Calculated properties

crystal	space group	method	remark	theoretical band gap [eV]	measured
monoclinic TbOF	P2$_{1}$/c	DFT-HSE06	4f levels left out	6.51	-
hexagonal KSr(CO$_{3}$)F	P-6m2	DFT-HSE06	-	5.91	optical gap 6.36 eV (single crystal, UV transmission cut-off wavelength)
orthorhombic Co$_{2}$FeO$_{4}$ (cobalt iron oxide)	Imma	DFT-HSE06	-	2.18	-
trigonal GaAlN$_{2}$ (gallium aluminum nitride)	P3m1	G0W0 with spin-orbit coupling	-	4.68	-